First-principles data

Formula & Space group & System & Functional & Remark & Total magnetic moment per atom [μB per atom] & experiment \\
\hline
HfZrVSe6 & - & sheet, +2% biaxial strain in its plane & PW91 & - & 0.23 & - \\
Na3FeO4 & Pmn21 & +1.6% biaxial strain in the (001) plane & LDA & - & 0.38 & - \\
Nb1 O4 V1 & Cmmm, #65 & +2% isotropic strain within the (001) plane & r²SCAN & - & 0.33 & - \\
KVAl10O17 & Cm & - & PBE+U & - & 0.07 & - \\
Au1 Mn1 & Pm$\bar{3}$m, #221 & - & MS2 & - & 0.00 & - \\
SrCaRu2O6 & I-42m & -2.4% biaxial strain in the (001) plane, other dimensions held & GGA-PBEsol & - & 0.31 & - \\
Cs3Rb5MnO6 & Cc & - & r²SCAN & - & 0.20 & - \\
Fe1 Ni1 & C2/m, #12 & under uniaxial strain of -0.8% in the [001] direction & WC & - & 1.62 & unstrained Fe1 Ni1 (alloy, Fm-3m): saturation moment per atom 1.64 μB (magnetic induction) \\
Al2 Mn1 Te4 & Fmm2, #42 & -2.4% isotropic strain within the (001) plane & AM05+U & - & 0.00 & - \\
Co3 Cu3 Pt2 & P4mm, #99 & +5.4% shear, axes [001] and [110] & AM05 & - & 0.75 & - \\
Se4 V1 W1 & P$\bar{6}$m2, #187 & constrained to the TaWSe$_{4}$ lattice & PBE+D3(BJ) & - & 0.15 & - \\
Ag1 Fe1 In1 Pd1 & F$\bar{4}$3m, #216 & - & GGA-PBE & - & 0.77 & - \\
Co1 Pb2 S6 W1 & Fm$\bar{3}$m, #225 & under an applied pressure of 8 GPa & revTPSS & - & 0.11 & - \\
Mo2 Re1 S8 W1 & P3m1, #156 & - & revTPSS & - & 0.04 & - \\
S2 Se2 V1 W1 & P3m1, #156 & -1.2% isotropic strain within the (0001) plane & LDA & - & 0.00 & - \\
RuNi & Cmmm & - & optB88-vdW & - & 0.00 & - \\
Ag1 Co1 Cu1 & P3m1, #156 & - & PW91 & not the ground state & 0.51 & - \\
Mn1 Se3 Sn1 & R3, #146 & under uniaxial strain of +2% in the [0001] direction & WC & - & 0.70 & - \\
Li2CdMnF7 & Imma & - & r²SCAN & - & 0.36 & - \\
VO2 & Pnma & - & PBEsol+U & - & 0.33 & - \\
Cr7 O12 Sr1 & Im$\bar{3}$, #204 & - & r²SCAN & - & 1.00 & - \\
As2 Co1 Mn1 Na2 & P$\bar{4}$m2, #115 & +0.8% isotropic strain within the (110) plane & WC & doubtful & 0.28 & - \\
Sr2Mn2O5 & Pbam & spins alternating (100) planes & GGA-PBEsol & - & 0.00 & - \\
CoCO3 & R-3c & +3% uniaxial strain along [0001] & PBE+U & - & 0.00 & - \\
Co8 Nb1 Ta1 Ti2 & P3m1, #156 & - & LDA & - & 0.19 & - \\
Mo1 Nb1 Se6 V2 & R3, #146 & - & PW91 & doubtful & 0.20 & - \\
Co2 Fe2 Pd1 & I4mm, #107 & (100) in-plane biaxial strain of +2.25%, no out-of-plane cell relaxation & LDA & - & 1.76 & - \\
Co1 Ge2 La1 Mn1 & I$\bar{4}$m2, #119 & - & GGA-PBE & not the ground state; doubtful & 0.45 & - \\
Mn1 O6 Pb1 Ti2 & R3, #146 & - & GGA-PBEsol & - & 0.50 & - \\
S1 Se3 V2 & - & atomically thin sheet & PW91 & - & 0.27 & - \\
Al1 Cu3 Ni2 & Pm, #6 & - & GGA-PBE & - & 0.09 & - \\
Mn2 Se1 Te1 & P2/m, #10 & under uniaxial strain of -1.5% in the [001] direction & PBEsol+U & - & 0.00 & - \\